DFT results

HISS run on tetragonal Ba3Sc2Cu2O5Te2 (I4/mmm) finished: Debye temperature Θ_D from the average sound velocity = 324.8 K
DFT (PBEsol) run on monoclinic CsHBrI (Pm) finished: Debye temperature Θ_D from the average sound velocity = 103.0 K
DFT (PBEsol) run on rhombohedral LaBiScAlO6 (R3) finished: Debye temperature Θ_D from the average sound velocity = 490.0 K
DFT (PBEsol) run on tetragonal AgInSiS4 (I-4) finished: Debye temperature Θ_D from the average sound velocity = 266.5 K
DFT (PBEsol) run on cubic ScRhCuAl (F-43m) finished: Debye temperature Θ_D from the average sound velocity = 371.0 K
hybrid DFT (HSE06) run on orthorhombic Sr2AgAuPd2Si4 (C222) finished: Debye temperature Θ_D from the average sound velocity = 324.5 K
DFT (PBEsol) run on trigonal LaY2LuO6 (P3m1) finished: Debye temperature Θ_D from the average sound velocity = 337.5 K
DFT (PBEsol) run on orthorhombic PdSi2 (Pnnm) finished: Debye temperature Θ_D from the average sound velocity = 415.2 K
DFT (PBEsol) run on tetragonal Cs5AuBr4 (I4/mmm) finished: Debye temperature Θ_D from the average sound velocity = 105.0 K
MACE-MPA-0 (machine-learned potential) run on trigonal Mg4SiGeO8 (P3m1) finished: Debye temperature Θ_D from the average sound velocity = 602.5 K
DFT (PBEsol) run on NaCd2GaSe4 (I-4) finished: Debye temperature Θ_D from the average sound velocity = 175.6 K
DFT (r2SCAN) run on alpha-cadmium sulphate, at 4 GPa finished: Debye temperature Θ_D from the average sound velocity = 387.8 K
Stillinger-Weber (force field) run on monoclinic Cd3Zn2Se4Te (Cm) finished: Debye temperature Θ_D from the average sound velocity = 252.7 K
SevenNet-l3i5 (machine-learned potential) run on Mn2As3P5 (P1) finished: Debye temperature Θ_D from the average sound velocity = 366.8 K
DFT (PBEsol) run on hexagonal MoRuGe (P-6m2) finished: Debye temperature Θ_D from the average sound velocity = 429.4 K
PET-OMat-S (machine-learned potential) run on monoclinic Cs2Mg2CuAgSe4 (C2/m) finished: Debye temperature Θ_D from the average sound velocity = 144.9 K
PET-OMAD-S (machine-learned potential) run on tetragonal LaVO4 (lanthanum vanadate) (I41/a), started as C2/c finished: Debye temperature Θ_D from the average sound velocity = 337.0 K
DFT (PBEsol) run on orthorhombic Ca2CuO3 (dicalcium cuprate) (Immm) finished: Debye temperature Θ_D from the average sound velocity = 571.1 K [measured: Debye temperature = 513 K (polycrystal, calorimetric, heat capacity fit)]
DFT-LDA run on rhombohedral Ac2SH4 (R-3m) finished: Debye temperature Θ_D from the average sound velocity = 311.1 K
DFT (PBEsol) run on tetragonal WCu2Ag (P4/mmm) finished: Debye temperature Θ_D from the average sound velocity = 312.0 K
DFT (PBEsol) run on tetragonal Ir3Zn (I4/mmm) finished: Debye temperature Θ_D from the average sound velocity = 373.0 K
DFT (PBEsol) run on TaRuN2 (Pmma) finished: Debye temperature Θ_D from the average sound velocity = 559.2 K
DFT-LDA run on tetragonal Ba2PbSrO4 (P4/mmm) finished: Debye temperature Θ_D from the average sound velocity = 338.7 K
DFT (PBEsol) run on tetragonal AuSiP2 (P-4m2) finished: Debye temperature Θ_D from the average sound velocity = 300.0 K
GFN1-xTB (tight binding) run on monoclinic InGaAlAs3 (Cm) finished: Debye temperature Θ_D from the average sound velocity = 228.3 K
DFT (r2SCAN) run on In2Te5 (I4/m) finished: Debye temperature Θ_D from the average sound velocity = 156.0 K
DFT (PBEsol) run on orthorhombic KBa2AsO5 (Immm) finished: Debye temperature Θ_D from the average sound velocity = 308.7 K
DFT (PBEsol) run on tetragonal TaZnGa2 (P4/mmm) finished: Debye temperature Θ_D from the average sound velocity = 297.4 K
DFT (PBEsol) run on tetragonal RbKMg2As2 (P4mm) finished: Debye temperature Θ_D from the average sound velocity = 256.2 K
DFT (PBEsol) run on orthorhombic CoPtSi2 (Pmc21) finished: Debye temperature Θ_D from the average sound velocity = 451.6 K
hybrid DFT (HSE06) run on TiRh2Pd (P4/mmm) finished: Debye temperature Θ_D from the average sound velocity = 480.3 K
DFT (PBEsol) run on PbHgSn2Se4 (Pmmm) finished: Debye temperature Θ_D from the average sound velocity = 189.7 K